Computed values

compound, symmetry, system, method, remark, result, experimental value
KNaBa2Br6, R3, -, TASK, -, calculated smallest direct gap 7.476 eV, -
BaSrTl4S4, P2/m, -, revM06, -, calculated smallest direct gap 3.338 eV, -
Al5P4Sb, R3m, -, MN12-SX, -, calculated smallest direct gap 1.470 eV, -
PdSiSe3, C2/m, [100] axis strained uniaxially by -2%, GW (G₀W₀@r2SCAN), -, calculated smallest direct gap 2.239 eV, -
indium(III) telluride (In2Te3), Cmc2_1, "(001) biaxial strain, ε∥ = +1%, ε⊥ = 0", r2SCAN+D3(BJ), -, calculated smallest direct gap 0.667 eV, unstrained In2Te3 (F-43m): smallest direct gap = 1.14 eV (298 K)
carbon dioxide (CO2), C2/m, -, ωB97X, -, calculated smallest direct gap 13.79 eV, -
monoclinic silver carbonate, -, -, GGA-PBEsol, doubtful: it relaxed to a cell whose proportions differ from the given one's by over 8%, calculated smallest direct gap 1.171 eV, -
Cu2ZnSnS4, I-4, -, revM06, -, calculated smallest direct gap 3.186 eV, -
CsAg2CdF5, Immm, -, HSE06 hybrid DFT, -, calculated smallest direct gap 3.261 eV; median photon energy of the optical transitions 12.97 eV, -
octafluoronaphthalene (C10F8), -, "+2.4% uniaxial deformation along [010], cell otherwise fixed", rev-vdW-DF2, -, calculated smallest direct gap 2.992 eV, -
CuAu-type copper gallium sulfide, -, -, DFT-LDA, -, calculated smallest direct gap 0.601 eV, "CuGaS2 (chalcopyrite, I-42d): band gap = 2.4 eV (300 K)"
zinc-blende boron phosphide, F-43m, -, WC, -, calculated smallest direct gap 3.421 eV, "BP (F-43m): smallest direct gap = 4.25 eV (film, photo- and electroreflectance)"
scheelite-type calcium molybdate, I4_1/a, [110]–[001] shear strain: +2.25%, GW (G₀W₀@PBE), -, calculated smallest direct gap 5.598 eV, "unstrained CaMoO4 (I41/a): band gap = 4.76 eV (single crystal, optical absorption edge)"
Sn5SiN8, R-3m, at the lattice parameters of Sn5GeN8, PBE0, -, calculated smallest direct gap 2.063 eV, -
zinc cyanamide (ZnCN2), R-3m, [1-100] axis strained uniaxially by +2%, DFT-LDA, -, calculated smallest direct gap 3.164 eV, -
magnesium titanate (MgTiO3), Cmcm, -, AM05, -, calculated smallest direct gap 2.189 eV, MgTiO3 (R-3): band gap = 3.7 eV (298 K)